Computed values

[GFN1-xTB (tight binding)] SnSi7C8 (space group P3m1), +3% shear strain between [0001] and [1-100]: theoretical min. direct gap = 2.646 eV
[PBE+D3(BJ)] hexagonal indium gallium telluride (InGaTe2) (space group #187) (remark: without LO-TO splitting): maximum zone-center phonon frequency (no LO-TO splitting) = 271 1/cm
[r2SCAN] stannite-type copper cadmium tin selenide, -0.8% biaxial strain in the (001) plane: E_strained − E_unstrained = 0.616 meV/atom, mean biaxial stress (tension positive) = -0.511 GPa
[PBE] spinel tritin tetranitride (space group #227), at 6 GPa: theoretical Eg = 0.82 eV [lab value: Sn3N4 (Fd-3m) at ambient pressure: band gap = 1.6 eV (powder, soft X-ray absorption and emission spectroscopy)]
[r2SCAN] TaMo3C4 (space group Pm-3m), on the lattice of TaV3C4 (remark: doubtful): N(E) within ~0.2 eV of EF = 0.489 states/eV per atom
[PBEsol] trigonal Ag2Co7Sn3 intermetallic (space group #156): net magnetic moment μ = 0.68 μB per atom
[PBE+U] trigonal CaCr2Si2O8 (space group #165): net magnetic moment μ = 0.00 μB per atom
[HSE06@PBE] monoclinic silicon(IV) oxide (space group #15): theoretical min. direct gap = 7.405 eV [lab value: SiO2 (P42/mnm): optical gap = 8.75 eV (single crystal, 290 K, optical absorption threshold)]